- Ga₃NO₃ (R3̄m), +2% [112̄0] uniaxial strain: HSE06@PBE theoretical bandgap 2.91 eV
- Ge₂Si (Pm): rSCAN theoretical bandgap 0.71 eV
- CuCrO₂ (C2/m): HSE06 (remark: doubtful: the k-points may have missed a band edge, or a crossing of bands) theoretical bandgap 3.27 eV [experimental value: CuCrO2 (R-3m): band gap = 3.2 eV]
- ordered GeS₀.₅Se₀.₅ (Pmn2₁): HSE06@PBE theoretical bandgap 1.34 eV [experimental value: GeS0.5Se0.5 (alloy, Pnma): band gap = 1.28 eV (optical absorption)]
- K6ZnS4 (P63mc), -0.75% uniaxial strain along [11-20]: PBE theoretical bandgap 1.97 eV
- tetragonal BaTiO₃: PBE theoretical bandgap 1.88 eV [experimental value: band gap = 3.3 eV (tetragonal)]
- Li6MoO6 (R-3): HSE06@PBE theoretical bandgap 4.30 eV
- Y3Au3Sb4 (I-43d), -2.4% biaxial strain in the (001) plane: PBEsol theoretical bandgap 0.48 eV
- NbWMo₂S₈ (Imm2), (010) plane strained biaxially by +3%: GFN1-xTB (tight binding) theoretical bandgap 0.00 eV
- ordered Sn₀.₁₂₅Ge₀.₈₇₅Se (Cm): PBE0@PBE theoretical bandgap 2.07 eV
- PdAuAgPb (R3̄m), under 5 GPa pressure: PBE theoretical bandgap 0.00 eV
- Ba₂ZnSeO₆ (Fm3̄m), at the lattice parameters of Ba₂ZnTeO₆: HSE06 theoretical bandgap 0.41 eV
- C (Cmcm): B3LYP theoretical bandgap 4.65 eV [experimental value: C (diamond): band gap = 5.5 eV (indirect, CVD diamond, EELS)]
- nevskite (BiSe): HSE06 theoretical bandgap 0.00 eV
- ordered YSc₀.₅Ga₀.₅N₂ (R3̄m), -3% [11̄00] uniaxial strain: mBJ theoretical bandgap 1.50 eV
- β-MoTe₂: HSEsol theoretical bandgap 0.00 eV [experimental value: MoTe2 (P21/m): band gap = 0.01 eV (film, 1 layer, Arrhenius fit of resistance near charge neutrality)]